Relaxed structures from a DFT study of interstitial Co in AlP (F-43m)

They can include metastable forms and reference structures, such as a clean host or a free molecule. Learned potentials proposed many of the starting structures, and made any amorphous part.

A periodic cell (Al27CoP27, charge +3, net moment 4 μB), relaxed in DD-RSH-CAM:
55
Lattice="-8.2175 0 8.2175 0 8.2175 8.2175 -8.2175 8.2175 0" pbc="T T T"
Al -0.058 0.049 0.058
Al -2.703 2.705 0.062
Al -5.489 5.491 0.133
Al -2.706 0.048 2.709
Al -0.059 2.701 2.705
Al -5.489 2.764 2.758
Al -8.223 5.494 2.762
Al -2.767 5.489 2.766
Al -5.499 8.227 2.764
P -4.124 4.109 4.127
P -6.857 6.846 4.127
P -9.604 9.597 4.137
Al -5.492 0.131 5.492
Al -8.222 2.764 5.494
Al -2.758 2.763 5.497
Al -10.851 5.491 5.492
Al -5.488 5.495 5.492
Al -0.131 5.494 5.491
Al -8.221 8.228 5.484
Al -2.761 8.226 5.5
Al -5.49 10.858 5.491
P -6.854 4.112 6.857
P -4.125 6.848 6.861
P -9.579 6.872 6.878
P -12.322 9.61 6.88
P -6.875 9.575 6.875
P -9.608 12.319 6.88
Al -5.489 2.763 8.225
Al -8.218 5.487 8.217
Al -2.758 5.493 8.223
Al -10.963 8.241 8.237
Al -5.483 8.229 8.222
Al -8.236 10.964 8.239
P -9.599 4.135 9.603
P -12.322 6.874 9.621
P -6.879 6.871 9.578
P -15.063 9.594 9.597
P -9.599 9.587 9.603
P -4.134 9.595 9.604
P -12.321 12.32 9.588
P -6.88 12.319 9.614
P -9.599 15.056 9.6
Al -5.492 5.492 10.851
Al -8.232 8.242 10.965
Al -10.963 10.966 10.964
P -9.621 6.873 12.319
P -12.323 9.574 12.326
P -6.879 9.616 12.321
P -15.1 12.316 12.319
P -9.587 12.316 12.322
P -12.324 15.088 12.327
Co -13.713 13.704 13.709
P -9.599 9.595 15.065
P -12.317 12.314 15.1
P -15.092 15.089 15.096

A periodic cell (Al27CoP27, charge +1, net moment 2 μB), relaxed in DD-RSH-CAM with forces of up to 0.12 eV/Å left:
55
Lattice="-8.2175 0 8.2175 0 8.2175 8.2175 -8.2175 8.2175 0" pbc="T T T"
Al -0.014 2.738 2.731
Al -8.217 5.478 2.742
Al -2.739 5.463 2.733
Al -5.482 8.214 2.738
P -4.117 4.111 4.111
P -6.849 6.851 4.106
P -9.588 9.582 4.109
Al -2.739 2.739 5.454
Al -5.486 5.478 5.477
Al -8.217 8.21 5.477
Al -2.739 8.22 5.487
Al -5.471 10.954 5.488
Al -8.291 13.622 5.546
Al -13.621 8.291 5.556
P -6.849 4.106 6.846
P -9.59 6.847 6.846
P -4.113 6.846 6.845
P -6.85 9.583 6.846
P -12.286 9.623 6.886
P -9.616 12.292 6.878
Al -5.5 2.735 8.22
Al -8.226 5.466 8.217
Al -2.74 5.494 8.216
Al -10.96 8.186 8.22
Al -5.473 8.22 8.219
Al -0.012 8.219 8.215
Al -2.74 10.949 8.218
Al -8.192 10.954 8.217
Al -5.473 13.683 8.215
P -9.627 9.624 9.546
P -9.592 4.107 9.581
P -12.33 6.843 9.591
P -6.852 6.848 9.607
P -15.071 9.586 9.588
P -4.112 9.589 9.585
P -12.296 12.293 9.558
P -6.849 12.328 9.591
P -9.589 15.063 9.59
Al -2.746 8.221 10.948
Al -8.295 8.288 10.882
Al -13.627 13.619 10.884
Al -5.474 10.949 10.95
Al -10.959 10.951 10.981
P -9.57 6.849 12.323
Co -6.834 6.854 12.329
P -12.331 9.583 12.327
P -6.85 9.566 12.327
P -15.067 12.345 12.326
P -9.588 12.328 12.324
P -12.348 15.065 12.328
Al -8.227 10.951 13.702
Al -10.962 13.682 13.704
P -15.066 15.066 15.045
P -9.589 9.588 15.065
P -12.325 12.322 15.07
